DFT results

crystal & space group & case & method & remark & result & lab value \\
\hline
SnPbSeTe & R3m & - & LDA & - & calculated smallest direct gap 0.188 eV & - \\
Au4TiS4 & I-42m & - & PBE & doubtful: it includes the strain energy of another functional's geometry & formation energy -0.24 eV per atom & - \\
ZnMgO₂ & R-3m & uniaxial strain ε = -1.5% along [11-20] & PET-OMat-S (machine-learned potential) & - & volume 9.9 Å³ per atom & - \\
GaIn₃NAs₃ & R3m & - & PET-OMat-S (machine-learned potential) & without LO-TO splitting & highest zone-center phonon 478 cm⁻¹ & - \\
ZrPbLa₂O₆ & R32 & - & MACE-MPA-0 (machine-learned potential) & - & formation energy -2.81 eV per atom & - \\
berlinite (AlPO₄) & - & uniaxial strain ε = +3% along [11-20] & PBEsol & - & calculated smallest direct gap 5.677 eV & - \\
MoSiC₂ & P6₃mc & biaxially strained by +2% in the (10-10) plane, cell otherwise fixed & PET-OMat-S (machine-learned potential) & - & energy relative to the unstrained cell 13.31 meV/atom; mean in-plane stress, positive in tension 8.890 GPa & - \\
VBiTe₃ & - & atomically thin sheet, in the unit cell of BiSbTe₃ & HSE03 & - & magnetic moment 0.40 μB per atom & - \\
TiZrGe & Cmcm & - & RPBE & - & density of states at the Fermi level 1.322 states/eV per atom & - \\
TiZrSi₂ & Pmn2₁ & (001) in-plane biaxial strain of -2.4% & PBEsol & - & density of states within about 0.2 eV of the Fermi level 0.315 states/eV per atom & - \\
AlCu₂Ag₂ & I4mm & (001) in-plane biaxial strain of -0.8% & SevenNet-0 (machine-learned potential) & - & volume 15.0 Å³ per atom & - \\
MoWS₂Se₂ & P3m1 & (0001) in-plane biaxial strain of -1% & GLLB-SC & - & electron effective mass 0.50 electron masses & - \\
GaInSb₂ & R-3m & - & r2SCAN & - & lattice constant a 4.159 Å; lattice constant c 20.75 Å; density 6.862 g/cm³; mean distance to the nearest neighbour 2.919 Å & - \\
CaTaNb2O6 & Amm2 & -3% biaxial strain in the (100) plane & PBE & - & density of states within about 0.2 eV of the Fermi level 0.426 states/eV per atom & - \\
SnSiO₄ & F-43m & - & PBE & - & bulk modulus 104 GPa & - \\
SnHfS₂Se₂ & P3m1 & (0001) in-plane biaxial strain of -1.5% & GW (G0W0 from PBE) & - & calculated band gap 1.15 eV & - \\
Sr2CaMoO6 & Fm-3m & - & PBE & - & bulk modulus 116 GPa & - \\
Pt3Al & Pm-3m & - & PBEsol & - & formation energy -0.70 eV per atom & Pt3Al (P4/mbm): formation enthalpy -280 kJ/mol (quoted from the de Boer 1988 and Pretorius 1991 compilations) \\
HfMoN2 & P-6m2 & - & r2SCAN+SOC & - & volume 10.7 Å³ per atom & - \\
Mg₂Pb₃S₄Se & R3m & - & MACE-MPA-0 (machine-learned potential) & - & shear modulus (Hill average) 26.50 GPa; Young's modulus (Hill average) 68.44 GPa; Poisson's ratio (Hill average) 0.291; longitudinal speed of sound in a polycrystal 3.846 km/s; transverse speed of sound in a polycrystal 2.088 km/s; elastic Debye temperature 240.6 K & - \\
ZnGeN2 & P3m1 & - & HSEsol & - & calculated smallest direct gap 0.506 eV & ZnGeN2 (Pna21): band gap 3.4 eV (direct) \\
Ga3SbAs2 & P3m1 & - & PBE & - & volume 25.8 Å³ per atom & - \\
BiSbI₆ & - & atomically thin sheet, uniaxial strain of +1% parallel to the shortest primitive vector & PET-OMat-S (machine-learned potential) & - & energy relative to the unstrained cell 0.205 meV/atom; uniaxial stress, positive in tension 0.098 N/m & - \\
Pt₂CoRh & C2/m & uniaxial strain ε = -1% along [001] & PBEsol & - & magnetic moment 0.73 μB per atom & - \\
Ge₃C & P-4m2 & - & r2SCAN+D3(BJ) & doubtful & density of states within about 0.2 eV of the Fermi level 0.063 states/eV per atom & - \\
β-Ge₃N₄ & P6₃/m & biaxially strained by +3% in the (0001) plane, cell otherwise fixed & PBEsol & - & mean distance to the nearest neighbour 1.866 Å; shortest distance from N to its first shell of neighbours 1.864 Å; longest distance from N to its first shell of neighbours 1.893 Å & - \\
Sn₅STe₄ & I4/mmm & - & r2SCAN & doubtful: it includes the strain energy of another functional's geometry & formation energy -0.26 eV per atom & - \\
AlScN₂ & P4/mmm & (100) in-plane biaxial strain of +3% & HSE06 & - & calculated band gap 1.76 eV & - \\
NbTiSr₂O₆ & I4/m & (001) in-plane biaxial strain of -1.5% & r2SCAN+rVV10 & - & calculated band gap 0.00 eV & - \\
CdTe & P6₄22 & - & MACE-MPA-0 (machine-learned potential) & - & lowest optical phonon at the zone centre (negative if imaginary) 25.39 cm⁻¹ & - \\
NiCoSi₄ & C2/m & +4.5% shear deformation between [010] and [001] & PBEsol & - & density of states within about 0.4 eV of the Fermi level 0.185 states/eV per atom; energy relative to the unstrained cell 7.355 meV/atom; shear stress 4.059 GPa & - \\
Al₂CuPt₂Ir & P-4m2 & - & MS2 & doubtful: it includes the strain energy of another functional's geometry & formation energy -0.23 eV per atom & - \\